LDA predicts that Ga2Al2Cr (Fmmm) has a volume of 17.2 Å³/atom.
PET-MAD-S 1.6 (machine-learned potential) predicts that Ir3Ru3V2 (P-6m2) has a volume of 13.6 Å³/atom.
SevenNet-0 (machine-learned potential) predicts that ZnNaCs2F6 (Fm-3m) has a volume of 17.4 Å³/atom.
r2SCAN gives GaSc3 (I4/mmm) a volume of 21.2 Å³/atom.
PBEsol+SOC gives zircon-type HfSiO4 a volume of 10.8 Å³/atom. In the lab, it shows a volume of 10.73 Å³/atom (diffraction).
rVV10 gives AlGaS2Se (Cm) a volume of 23.3 Å³/atom.
PET-OMat-S+D3(BJ) (machine-learned potential) predicts that HfPbO3 (R3m) has a volume of 14.3 Å³/atom. In the lab, HfPbO3 (Pbam) shows a volume of 13.97 Å³/atom (diffraction).
r2SCAN gives AgBiF4 (P4/mmm) a volume of 15.2 Å³/atom.
WC predicts that LiGeP2 (I-42d) has a volume of 20.5 Å³/atom.
optB88-vdW predicts that CuSr2LiO4 (P4/mmm) has a volume of 13.4 Å³/atom.
HISS predicts that HfMoGe (Pnma) (+1.5% uniaxial strain along [010]) has a volume of 16.9 Å³/atom.
LDA predicts that α-Sn (Fd-3m) (+1% equibiaxial strain in (110)) has a volume of 34.7 Å³/atom. In experiments on unstrained Sn (Fd-3m), the volume is 34.19 Å³/atom (diffraction).
rVV10 predicts that ordered TiS0.5Se1.25Te0.25 (P3m1) has a volume of 22.4 Å³/atom.
r2SCAN predicts that ordered Cs0.5Rb1.5Te0.25Se0.75 (Fmm2) has a volume of 47.4 Å³/atom.
PBEsol gives ordered Sn0.5Ge0.5S0.5Se0.5 (R3m) (remark: doubtful: it relaxed to a cell whose proportions differ from the given one's by over 8%) a volume of 22.7 Å³/atom.
PET-OMAD-S (machine-learned potential) gives CsBeSb (P-6m2) a volume of 30.7 Å³/atom.
PBEsol predicts that AuBaSi3 (I4mm) has a volume of 20.0 Å³/atom.
MACE-MPA-0 (machine-learned potential) gives Sc2PO (R-3m) a volume of 14.8 Å³/atom.
LDA gives Ge3SnO8 (P2/m) a volume of 9.8 Å³/atom.
vdW-DF3-opt1 predicts that BiO2 (C2/c) has a volume of 14.2 Å³/atom. Experimentally, BiO2 (C2/c) has a volume of 13.98 Å³/atom (diffraction).
PBEsol predicts that K2RbIrH6 (Fm-3m) has a volume of 15.0 Å³/atom.
PBEsol gives NaClF2 (R-3m) a volume of 17.1 Å³/atom.
r2SCAN gives Bi4Se3O4 (Amm2) a volume of 19.8 Å³/atom.
PBEsol gives ordered GaP0.25As0.5Sb0.25 (I-4) a volume of 23.3 Å³/atom.
r2SCAN predicts that Ni6Lu2YCa3 (Cmmm) has a volume of 19.0 Å³/atom.
MACE-MPA-0 (machine-learned potential) gives MoRu2 (Cmcm) a volume of 14.6 Å³/atom.
r2SCAN predicts that Mg2CaS3 (Immm) has a volume of 19.5 Å³/atom.
WC gives AlMoTi2 (P4/mmm) a volume of 15.8 Å³/atom.
revTPSS predicts that GaIrFeHf (F-43m) has a volume of 14.3 Å³/atom.
HSE06 predicts that Pt3BiIn6 (Cm) has a volume of 24.1 Å³/atom.
HSE06+D3 predicts that Cu2TeBr6 (R-3) (+1.2% axial strain in the [1-100] direction) (remark: doubtful: the cell may not be fully relaxed) has a volume of 30.2 Å³/atom.
PET-OMAD-S (machine-learned potential) gives CuAu2SbS4 (I-42m) a volume of 21.6 Å³/atom.